Computed values

DFT (PBEsol) run on trigonal Hg₆SeTe₅ (space group No. 164) finished: mass per unit volume = 10.07 g cm⁻³, average nearest-neighbour interatomic distance = 2.960 Å, lattice constant a = 4.210 Å, cell parameter along the c axis = 20.63 Å, average Hg-site bond length (6 nearest neighbors) = 2.978 Å
MACE-MPA-0 (machine-learned potential) run on hexagonal Pb₂PtLi₆ (space group No. 189) finished: volume = 18.7 A^3/atom
DFT (PBE) run on monoclinic ordered PtGe₀.₅Si₀.₅ (space group No. 11), +3% (010) biaxial strain, out-of-plane dimension fixed finished: density of electronic states g(E) within roughly 0.2 eV on either side of the Fermi level = 0.313 states/eV per atom, strain energy Es = 27.81 meV atom⁻¹, avg. in-plane stress (+ = tension) = 8.217 GPa
DFT (PBE) run on ilmenite-type ZnSnO3 (space group R-3) finished: E_form = -1.53 eV/atom
PET-OMAD-S (machine-learned potential) run on trigonal AlGa₃N₃P (space group No. 156) finished: bulk modulus B0 = 143 GPa
DFT (PBEsol) run on tetragonal Fe₂Y₂O₃S₃ (space group No. 115) finished: net spin moment = 0.43 μ_B/atom
DFT-LDA run on Ag2InGaTe4 (space group Fmm2), +3.6% uniaxial strain along [010] finished: volume = 30.8 A^3/atom
DFT (r2SCAN) run on CuCrS2 (space group R3m), +3% biaxial strain in the (0001) plane, other dimensions held finished: net spin moment = 0.75 μ_B/atom
DFT (r2SCAN) run on MnFeTi4O8 (space group F-43m) (remark: doubtful) finished: density of electronic states g(E) within roughly 0.4 eV on either side of the Fermi level = 0.494 states/eV per atom, spin polarization around the Fermi energy = -84.95 %, largest local spin magnetic moment μ_spin = 4.332 μ_B
DFT (PBEsol) run on alpha-quartz silicon(IV) oxide (space group No. 154), uniaxial strain ∥ [0001]: +3% finished: computed smallest direct gap = 5.923 eV [lab value: unstrained SiO2 (P42/mnm): optical gap = 8.75 eV (single crystal, 290 K, optical absorption threshold)]
DFT (PBE) run on rh-indium sesquioxide (remark: doubtful) finished: ⟨ε∞⟩ = 5.309, orientationally averaged refractive index in the long-wavelength limit = 2.304 [lab value: In2O3 (Ia-3): refractive index = 1.9985 (minimum-deviation prism); In2O3 (bixbyite, Ia-3): electronic permittivity = 4.6]
DFT (r2SCAN) run on tetragonal Ni₂La₃B₂N₃ (space group No. 139), under biaxial strain of -2.4% in the (001) plane finished: density of electronic states g(E) within roughly 0.2 eV on either side of the Fermi level = 0.441 states/eV per atom, strain energy Es = 12.36 meV atom⁻¹, avg. in-plane stress (+ = tension) = -5.380 GPa